[optB86b-vdW] C7H8Se (P21): computed electronic band gap = 3.02 eV
[MS-B86bl] thorium(IV) selenide (ThSe2) (P4/nmm): computed electronic band gap = 0.22 eV
[B3PW91] AgCuO4Sc2 (P-6m2): computed electronic band gap = 3.51 eV
[SCAN] MgYAu2 (Amm2): computed electronic band gap = 0.00 eV
[HSE06@PBE] AlInS3 (R3c), +2% (0001) biaxial strain, out-of-plane dimension fixed: computed electronic band gap = 2.28 eV
[DFT-HSE06] Np2Te5 (P42/nmc), ε_[110] = +0.5%, uniaxial: computed electronic band gap = 0.00 eV
[DFT-HSE06] BiGa2Mg5 (I4/mmm), biaxial ε∥ = -0.8%, (001) plane: computed electronic band gap = 0.00 eV
[rev-vdW-DF2] MoNb2S8Ta (Pmm2), ε_[100] = +1%, uniaxial: computed electronic band gap = 0.00 eV
[DFT-r2SCAN] BaN2Zr (R-3m), biaxial ε∥ = -0.8%, (10-10) plane: computed electronic band gap = 0.00 eV; vs measured: unstrained BaN2Zr (P4/nmm): band gap = 1.97 eV (polycrystal, optical absorption edge)
[HSEsol] CoNi4PdPt2Si4 (Fmm2): computed electronic band gap = 0.00 eV
[r2SCANh] Sr2P2O5 (Immm): computed electronic band gap = 0.54 eV
[DFT-PBEsol] Sc3GaAl2N6 (Cm), +1.6% uniaxial strain along [001], other dimensions held: computed electronic band gap = 2.11 eV
[r2SCAN0] C7H4BrNS (P21): computed electronic band gap = 4.31 eV
[r2SCAN+D3(BJ)] C8H4P2 (P21/c) (remark: doubtful: it relaxed to a cell whose proportions differ from the given one's by over 8%): computed electronic band gap = 1.97 eV
[HSE06+D3(BJ)] Li4H16As3PC4O12 (P1) (remark: doubtful: the cell isn't fully relaxed): computed electronic band gap = 6.64 eV
[DFT-HSE06] Hf2TiPd4P4 (Pm): computed electronic band gap = 0.00 eV
[DFT (LDA)] As2PbSn (R3m), strained +3.6% in shear between [11-20] and [1-100]: computed electronic band gap = 0.00 eV
[OFR2] BPdPt (P2/m), biaxial ε∥ = +2.25%, (001) plane: computed electronic band gap = 0.00 eV
[DFT-HSE06] GeMn4Os (Cmmm): computed electronic band gap = 0.00 eV
[DFT-r2SCAN] AgAuCs2S2 (P-6m2), P-6m2 ordered phase, 0% dissimilar pairs: computed electronic band gap = 0.00 eV
[DD-RSH-CAM] C4H12I6O4Ta2 (P-1), constrained to the C4H12Br6O4Ta2 lattice: computed electronic band gap = 2.95 eV
[HSE03] ordered Zr0.75Ti0.25Pd3 (P-3m1): computed electronic band gap = 0.00 eV
[DFT (LDA)] Na2O (R-3m): computed electronic band gap = 1.09 eV
[DFT-HSE06] bismuth iron oxide (BiFeO3) (P4mm): computed electronic band gap = 2.88 eV
[HSE06+D3] C4H12F4O2Se2Sn2 (P-1), ε = +2.4% along [100], all other strain components zero: computed electronic band gap = 4.74 eV
[DFT-HSE06] ordered Pt3Al0.5In0.5 (P4/mmm), P4/mmm ordered phase, 33% dissimilar pairs: computed electronic band gap = 0.00 eV
[DFT-HSE06] Au3Mg2PdZn10 (Cm): computed electronic band gap = 0.00 eV
[DFT (LDA)] AlCo2Mo (Fm-3m), ↑↓↑↓ spin order: computed electronic band gap = 0.00 eV
[SCAN+rVV10] In3GaPAs3 (R3m), at 4 GPa (remark: doubtful: the gap is so narrow that the bands may be crossed or inverted): computed electronic band gap = 0.11 eV
[rVV10] C6H4BrNO (P21), at a pressure of 3 GPa: computed electronic band gap = 0.72 eV
[r2SCAN+D3(BJ)] C3H6N6O5 (P21/c), at a pressure of 1.5 GPa: computed electronic band gap = 2.18 eV
[DFT-HSE06] Ru4NiAl5 (C2/m), on the lattice of Ru4NiSi5: computed electronic band gap = 0.00 eV